Calculated properties

## NiTiB$_6$N$_6$F$_6$ (No. 149)
HSE06 results
theoretical band-gap energy: 1.7 eV

## AgInZrTe4 (P1)
r²SCAN+rVV10 results
average volume per atom: 32 A^3/atom

## dhcp Co (No. 194)
r2SCAN results
enthalpy of formation: 0.0 eV atom⁻¹
experiment: Co (β, fcc, Fm-3m): formation enthalpy = 0.11 kcal/mol (298 K, relative to α hexagonal Co)

## FeAlSb (No. 156)
r²SCAN+rVV10 results
crystal density: 6.25 g/cc
decomposition energy (negative if stable): 220 meV/atom
cohesive energy per atom: 3.79 eV atom⁻¹
DOS at E$_F$: 0.45 per eV per atom

## LaIrCl (R-3m)
r²SCAN+rVV10 results
average volume per atom: 26 A^3/atom

## VBO$_4$ (No. 82)
HSE06 results
theoretical band-gap energy: 4.6 eV

## Cs$_2$KCr$_3$H$_{12}$ (No. 53)
HSE06 results
theoretical band-gap energy: 3.2 eV

## Ba$_3$(BO$_3$)$_2$ (No. 166), treated as non-magnetic
r2SCAN results
theoretical E$_g$^dir: 3.35 eV

## TiNbSn$_2$ (No. 1)
r2SCAN results
magnetic moment: 0.0 μB per atom

## ordered Sn$_{0.25}$Ge$_{0.25}$Si$_{0.5}$ (No. 155), treated as non-magnetic
r2SCAN results
crystal density: 4.14 g/cc
cohesive energy per atom: 4.06 eV atom⁻¹

## NbO(PO$_4$) (No. 119)
r2SCAN results
average volume per atom: 12 A^3/atom
experiment: NbO(PO4) (P4/n): volume = 11.97 Å³/atom (298 K, diffraction)

## LuGaO (P21/c)
r2SCAN results
enthalpy of formation: -2.3 eV atom⁻¹